First-principles data

1. Cs4Na3Ac7O14 (R3m): r2SCAN, of the electrons alone, at long wavelengths refractive index 1.906, optical anisotropy Δn 0.116
2. α-PbO2-type calcium chloride: r2SCAN+rVV10 average volume per atom 27.2 Å³/atom [experiment: CaCl2 (Pnnm): volume = 28.09 Å³/atom (diffraction)]
3. CdZnC$_2$O$_6$ (P$\bar{1}$, No. 2): DFT (r2SCAN) G-modulus 44 GPa, Young's modulus E 117 GPa
4. bismuth chloride (BiCl$_3$) (Immm, No. 71): r2SCAN+D4 electron density-of-states effective mass 1.74 m_e, minimum energy separation to the next conduction band for states near the CBM 1.82 eV, minimum directional electron effective mass 0.08 m_e, splitting between the lowest and next conduction bands at the conduction band minimum 2.00 eV, density of states effective mass of holes m$_{dh}$ 3.82 m_e, minimum splitting between the top two valence bands near the VBM 0.74 eV
5. PrP (Fm-3m): DFT (r2SCAN) (remark: 4f levels left out) electron m*$_{cond}$ at n = 10²⁰ cm⁻³ and 300 K 0.18 m_e, hole conductivity effective mass m*$_c$ (p = 10²⁰ cm⁻³, T = 300 K) 0.29 m_e, n-type N$_v$*K* at room temperature and a carrier density of 10²⁰ cm⁻³ 3.7, N$_v$*K* for holes (p = 10²⁰ cm⁻³, T = 300 K) 3.0, S (undoped, 300 K, both scattering models in agreement) -4 μV/K
6. Y$_4$O$_5$Cl$_2$ (R$\bar{3}$m, No. 166): hybrid DFT (HSE06) calculated bandgap energy 5.73 eV
7. Sn$_2$RuZr$_5$ (I4/mcm, No. 140): r2SCAN+rVV10 maximum plasma energy ħω_p 3.13 eV, plasma frequency anisotropy ω$_p$,max/ω$_p$,mid 1.6
8. InScS$_2$ (R$\bar{3}$m, No. 166): r2SCAN+rVV10 net magnetization 0.00 μ_B/atom
9. ordered NBr$_{0.5}$Cl$_{0.5}$ (Pmma, No. 51): r2SCAN+D4 net magnetization 0.00 μ_B/atom
10. Mg2Pd (Pnma), wavelength: 633, thickness: 10: DFT (PBE) CIE 1976 a,b chroma 14, flat-surface solar absorptance 22 %, luminous transmittance in daylight (10 nm film) 44 %, width of the spectral range with hyperbolic behavior 0.00 eV, 633 nm reflectivity contrast between light polarizations 5 points
11. rubidium hexafluoroarsenate (RbAsF$_6$) (R$\bar{3}$, No. 148): r2SCAN+rVV10 average volume per atom 14.3 Å³/atom
12. Au$_8$Y (I4/mmm, No. 139): DFT (r2SCAN) flat-surface solar absorptance 29 %, LSPR quality factor −ε′/ε″ (λ = 633 nm) 1.42, reflectivity at 633 nm 76 %, luminous transmittance in daylight (10 nm film) 44 %
13. gallium phosphate (GaPO$_4$) (C222$_1$, No. 20): r2SCAN+D4 net magnetization 0.00 μ_B/atom
14. PrMg2PdZn2 (Amm2): DFT (r2SCAN) (remark: 4f levels left out) calculated bandgap energy 0.00 eV
15. YLiCs$_2$F$_6$ (Fm$\bar{3}$m, No. 225): DFT (r2SCAN) formation enthalpy -3.59 eV per atom
16. LiBiS2 (I41/amd): DFT (r2SCAN) high-frequency dielectric constant ε$_∞$ (r2SCAN) 15.60
17. ZnCd$_2$Te$_3$ (C2, No. 5): r2SCAN+rVV10 with independent particles and r2SCAN+rVV10's gap, where absorption reaches 1 per μm photon energy at α = 1 × 10⁴ cm⁻¹ 1.40 eV
18. zinc hypophosphite (Zn(H$_2$PO$_2$)$_2$) (Pmma, No. 51): DFT (r2SCAN) net magnetization 0.00 μ_B/atom
19. RhLa$_2$As (R$\bar{3}$m, No. 166): r2SCAN+rVV10 formation enthalpy -1.12 eV per atom
20. Ag$_2$MgLa (Fm$\bar{3}$m, No. 225): DFT (r2SCAN) average volume per atom 23.6 Å³/atom
21. Li4Pd3Bi3 (I-4m2): DFT (r2SCAN) net magnetization 0.00 μ_B/atom
22. KScH3 (Pm-3m): DFT (r2SCAN) average volume per atom 13.9 Å³/atom
23. CdLi$_2$SiTe$_4$ (I$\bar{4}$, No. 82), wavelength: 2090: at 2090 nm, r2SCAN carried to HSE06's gap by Miller's rule maximum phase-matched effective nonlinear coefficient at 2090 nm 31.59 pm/V, NLO FOM d²/n³ (phase-matched, 2090 nm) 71.689 pm²/V², orientationally averaged second-order non-linear coefficient d for a 2090 nm pump 26.94 pm/V, maximum SHG coefficient d for parallel pump and harmonic polarizations at 2090 nm 36.81 pm/V
24. GaTiMn$_2$ (Fm$\bar{3}$m, No. 225): DFT (r2SCAN) crystal density 6.63 g/cm3, cohesion energy 3.77 eV per atom, D(E$_F$) 0.69 per eV per atom